lithium vanadium oxide (LiV<sub>3</sub>O<sub>8</sub>) (P2<sub>1</sub>/m, no. 11) | B3LYP | volume: 11.7 Å³ per atom; vs lab value: volume 11.48 Å³/atom (diffraction)
niobium nitride (NbN) (Fm-3m, no. 225) | r²SCAN | cohesive energy: 6.72 eV per atom; vs lab value: cohesive energy 7.405 eV per atom (NaCl type)
beta-KBH<sub>4</sub> | r2SCANh | theoretical band gap: 7.28 eV
Zr3Al (Pm-3m) | OFR2 | spin moment of Zr: 0.00 μB